hybrid DFT (HSE06) predicts that ScZr2Rh4Zn intermetallic (No. 166) has a density of states within about 0.2 eV of the Fermi level of 0.441 states/eV per atom.
DFT (r2SCAN) predicts that Mg6AgAl intermetallic (No. 139) has a lattice constant a of 4.480 Å, a lattice constant c of 16.45 Å, a density of 2.822 g/cm³, a mean distance to the nearest neighbour of 2.970 Å and a shortest distance between two atoms of 2.904 Å.
r2SCAN+D3(BJ) predicts that Bi2InSbSTe5 (No. 6) has a density of 6.850 g/cm³, a mean distance to the nearest neighbour of 2.920 Å, a lattice constant a of 7.420 Å, a lattice constant b of 4.249 Å, a lattice constant c of 10.48 Å and a β of the conventional cell of 103.7 °.
r2SCAN+SOC predicts that a (101)-oriented surface of Ru4RhAl5 intermetallic (No. 83) (10.8 Å slab) has a work function of 4.3 eV.
hybrid DFT (HSE06) predicts that a neutral F vacancy defect (site 3 of 3) in Ruddlesden-Popper K3Cu2F7 (supercell size: 24 atoms, reference: pure elements) (remark: doubtful: it includes the strain energy of another functional's geometry) has a defect formation energy of 3.9 eV.
DFT (PBEsol) predicts that AgAlSe2 (P3m1) has a volume of 21 Å³ per atom. Experimentally, AgAlSe2 (I-42d) has a volume of 23.83 Å³/atom (diffraction).
DFT (r2SCAN) predicts that a neutral Pd vacancy defect (site 3 of 7) in Pd13Ag3 intermetallic (No. 38) (Pd-rich environment, 32 atoms per supercell) has a defect formation energy of 1.3 eV.
DFT (PBEsol) predicts that P substituting for N (site 3 of 3) in Ga2NAs (Pm) (1 in 6) (remark: doubtful: this method may have relaxed the cell to another structure than the given one) has a density of states within about 0.4 eV of the Fermi level of 0.116 states/eV per atom.
PET-OMat-S (machine-learned potential) gives VRh2Ga intermetallic (No. 123) a bulk modulus of 197 GPa.
DFT (r2SCAN) gives a (100)-oriented surface of Na2PtS2 (sodium platinum sulfide) (No. 36) (3.6 Å slab) a mean distance to the nearest neighbour of 2.459 Å, a distance between the film's outermost nuclei of 2.367 Å and a shortest distance between two atoms of 2.209 Å.
DFT (PBEsol) gives In2AlAs3 (indium aluminum arsenide) (No. 164) a bulk modulus of 76 GPa.
hybrid DFT (HSE06) predicts that CsZnInCl6 (cesium zinc indium chloride) (No. 149) has a mean electron mass of 0.65 electron masses.
DFT (r2SCAN) predicts that PbTe (lead monotelluride) (No. 194) has a bulk modulus of 41 GPa. Experimentally, PbTe (cubic, Fm-3m) has a bulk modulus of 39 GPa (298 K).
BEEF-vdW gives a neutral Cu-on-Au antisite (11-fold site) in Au7CuAl2 (I4/mmm) (30-atom cell) a density of states within about 0.4 eV of the Fermi level of 0.312 states/eV per atom.
r2SCAN+D3(BJ)-ATM gives CdI2 (cadmium diiodide) (No. 166) a mean electron mass of 0.60 electron masses.
rev-vdW-DF2 predicts that a W atom occupying a Mo lattice site in MoCu intermetallic (No. 123) (site fraction 1/16) has a density of states within about 0.4 eV of the Fermi level of 0.673 states/eV per atom.
DFT (PBEsol) gives a (10-10)-oriented surface of La3RhPt2In3 intermetallic (No. 189) (19.9 Å slab) a density of states within about 0.2 eV of the Fermi level of 0.713 states/eV per atom.
DFT (PBEsol) gives O substituting for F (site 1 of 2) in In2ZrF6 (C2/m) (1 in 18) a net spin moment of the cell of 1 μB and a largest spin moment on one atom of 0.127 μB.
RS-DDH gives In3Al2Sb5 (indium aluminum antimonide) (No. 160) a calculated widest gap near the Fermi level of 0.673 eV and a calculated gap between filled and empty levels of 0.673 eV.
BEEF-vdW gives the (100) surface of TiIn2 (Cmmm) (8.5 Å film) a work function of 4.4 eV.
DFT (r2SCAN) gives a neutral P vacancy defect (4-fold site) in Sr2ScPd7P3 (strontium scandium palladium phosphide) (No. 119) (supercell size: 26 atoms, reference: pure elements) a defect formation energy of 3.0 eV.
DFT (r2SCAN) gives a (101)-oriented surface of V4MoIr5 intermetallic (No. 123) (8.1 Å slab) a density of states within about 0.2 eV of the Fermi level of 0.888 states/eV per atom.
HSE03 gives a (110)-oriented surface of InAl5 intermetallic (No. 123) (10.4 Å slab) a calculated band gap of 0.0 eV.
r2SCAN+SOC gives a neutral Al vacancy defect (site 2 of 2) in Ir5GaAl4 intermetallic (No. 123) (supercell size: 40 atoms, reference: pure elements) (remark: doubtful) a defect formation energy of 1.7 eV.
DFT (PBEsol) gives a neutral Si vacancy defect (site 1 of 12) in SnSi6 (tin silicide) (No. 8) (Sn-rich environment, 42 atoms per supercell) (remark: doubtful: a label or description may not fit the structure that was computed) a defect formation energy of 0.9 eV.
vdW-DF2 predicts that Ba2Mg4Sn3Ge (barium magnesium tin germanide) (No. 21) has a density of states within about 0.4 eV of the Fermi level of 0.294 states/eV per atom.
DFT (r2SCAN) gives V2CoNi3 intermetallic (No. 5) a density of states within about 0.4 eV of the Fermi level of 0.989 states/eV per atom and an energy of mixing from VNi2 and VCo2 in the Immm structure of 33.57 meV/atom.
DFT (r2SCAN) predicts that a (100)-oriented surface of CaCu2Al2 intermetallic (No. 139) (8.3 Å slab) has a surface energy of 1.1 J/m².
SCAN+rVV10 gives a Co atom occupying a Ru lattice site (site 2 of 4) in Ru7Ni3 intermetallic (No. 187) (doped with 14.3% cobalt) a density of states within about 0.4 eV of the Fermi level of 1.079 states/eV per atom, a spin polarisation near the Fermi level of -22.87 %, a net spin moment of the cell of 3.314 μB and a largest spin moment on one atom of 1.718 μB.
MACE-MPA-0 (machine-learned potential) predicts that Cr2SbTe6(11-20) surface (No. 162) (3.5 Å slab) (remark: not the ground state) has a surface energy of 0.4 J/m².
MS-PBEl predicts that SrBeSbH(11-20) surface (No. 156) (4.2 Å slab) has an electron affinity of 2.6 eV.
MACE-MPA-0 (machine-learned potential) predicts that V3Mn intermetallic (No. 225) has an energy of formation of -0.2 eV per atom.